First-principles data

Calculations on Cd2SPo (space group I-42d) with rSCAN yield an energy of formation of -0.54 eV per atom. Calculations on orthorhombic ScZr2N2 (space group Immm) with optB86b-vdW (remark: doubtful: it includes the strain energy of another functional's geometry) yield an energy of formation of -1.64 eV per atom. Calculations on orthorhombic Ir2PtCu2Al3 (space group Cmm2) with PET-MAD-S 1.6 (machine-learned potential) yield an energy of formation of -0.55 eV per atom. Calculations on monoclinic Mg2LaYNi4Ga4 (space group C2/m) with DFT-HSE06 yield an energy of formation of -0.51 eV per atom. With rev-vdW-DF2, we obtain for CuPt (space group Pmma) (remark: doubtful: it includes the strain energy of another functional's geometry) an energy of formation of -0.10 eV per atom. With DFT-r2SCAN, we obtain for tetragonal Au2CuAgIn8 (space group I4/mmm) an energy of formation of -0.19 eV per atom. Calculations on monoclinic HfGe3S2Se6 (space group Pm) with optB88-vdW yield an energy of formation of -0.48 eV per atom. With TM, we obtain for Sr2CdSe3 (space group Immm) an energy of formation of -1.55 eV per atom. With rSCAN, we obtain for rhombohedral Ga2Al3PBi4 (space group R3m) (remark: doubtful: it includes the strain energy of another functional's geometry) an energy of formation of -0.06 eV per atom. Calculations on tetragonal MnAu4 (space group I4/m) with MACE-MPA-0 (machine-learned potential) yield an energy of formation of -0.08 eV per atom. With r2SCAN+SOC, we obtain for tetragonal MgScV2N (space group P4/mmm) an energy of formation of -0.53 eV per atom. Calculations on tetragonal Na2MgSiS4 (space group I-42m) with LDA+SOC yield an energy of formation of -1.21 eV per atom. Calculations on monoclinic NiSbAs (space group P21/c) with DFT (LDA) (remark: doubtful: it includes the strain energy of another functional's geometry) yield an energy of formation of -0.24 eV per atom. Calculations on triclinic Cs3RbAs4H4 (space group P1) with DFT-HSE06 yield an energy of formation of -0.34 eV per atom. Calculations on orthorhombic ZrBiSe (space group Immm) with MS-PBEl yield an energy of formation of -0.78 eV per atom. Calculations on ScIn2AlN4 (space group R-3m) with PET-MAD-S 1.6 (machine-learned potential) yield an energy of formation of -0.80 eV per atom. With r2SCAN+D3(BJ), we obtain for monoclinic Bi2SSeTe (space group P21/m) an energy of formation of -0.39 eV per atom. Calculations on monoclinic Mg2CdZnS4 (space group Cm) with DFT-HSE06 yield an energy of formation of -1.22 eV per atom. Calculations on Mg6S5Te (space group Cm) with DFT-r2SCAN yield an energy of formation of -1.53 eV per atom. With MS-B86bl, we obtain for BaSr (space group P63/mmc) an energy of formation of 0.01 eV per atom. With MACE-MPA-0 (machine-learned potential), we obtain for hexagonal Hf4GaSnN2 (space group P-6m2) an energy of formation of -1.09 eV per atom. Calculations on hexagonal NaCdP (space group P63/mmc) with vdW-DF yield an energy of formation of -0.35 eV per atom. Calculations on TaNbVN3 (space group Amm2) with DFT-PBEsol yield an energy of formation of -1.29 eV per atom. Calculations on tetragonal Ga4AsP2Sb (space group I-4) with AM05 yield an energy of formation of -0.30 eV per atom. With DFT-PBEsol, we obtain for rhombohedral Ag3AuSe2 (space group R32) an energy of formation of -0.02 eV per atom. Experiment gives Ag3AuSe2 (I4132) a formation enthalpy of -77.17 kJ/mol, or -0.1333 eV/atom (powder, 298.15 K, EMF of solid-state galvanic cells). Calculations on tetragonal Sc3LiAl2 (space group P4/mmm) with DFT-r2SCAN yield an energy of formation of -0.30 eV per atom. With DFT-PBEsol, we obtain for orthorhombic Hf2TaSi6 (space group C222) an energy of formation of -0.60 eV per atom. Calculations on cubic Cs3SO4H (space group P-43m) with DFT-r2SCAN yield an energy of formation of -1.61 eV per atom. With RPA@PBEsol, we obtain for MnGa2 (space group P4/mmm) (remark: doubtful: it includes the strain energy of another functional's geometry) an energy of formation of -0.20 eV per atom. With PET-OMAD-S (machine-learned potential), we obtain for Sr3CdC4N8 (space group R-3m) an energy of formation of -0.66 eV per atom. Calculations on tetragonal La2Y2Ge2O (space group I4/mmm) with DFT-r2SCAN yield an energy of formation of -1.59 eV per atom. With r2SCAN+SOC, we obtain for rhombohedral In5N2P2As (space group R3m) an energy of formation of -0.06 eV per atom.